DFT results

SnCd₂Y (P4/mmm) was studied in r2SCAN meta-GGA, where its theoretical band-gap energy equals 0.00 eV.

Within HSE06 hybrid DFT, WFeNdNaO₆ (P2₁) (remark: 4f levels left out) is found to have a theoretical smallest direct gap of 2.44 eV.

Within r2SCAN+rVV10, Y₆SbS₄ (Cmcm) is found to have a mean atomic volume of 23.1 A^3/atom.

Ga₂Cs₂Sb₂O₇ (P-3m1) was studied in r2SCAN meta-GGA, where its formation enthalpy equals -1.83 eV/atom.

Within r2SCAN meta-GGA, CoSn-type InNi is found to have a calculated density of 8.46 g/cm^3, an energy relative to the most stable decomposition products of -33 meV atom⁻¹, an atomization energy per atom of 3.75 eV/atom and an electronic DOS g(E_F) of 0.42 per eV per atom.

Within r2SCAN meta-GGA, TiNa₄O₄ (P-1) is found to have a calculated density of 2.72 g/cm^3, an energy relative to the most stable decomposition products of -63 meV atom⁻¹ and an atomization energy per atom of 4.58 eV/atom.

Ni₂YSi₂ (I4/mmm) was studied in r2SCAN meta-GGA, where its mean atomic volume equals 14.8 A^3/atom. In the lab, Ni2YSi2 (I4/mmm) shows a volume of 14.97 Å³/atom (diffraction).

Heusler SnFeCo₂ (Fm-3m) was studied in r2SCAN meta-GGA, where its magnetic moment equals 1.50 μB/atom. In the lab, SnFeCo2 (Fm-3m) shows a saturation moment per atom of 1.295 μB (film, 5 K, magnetometry).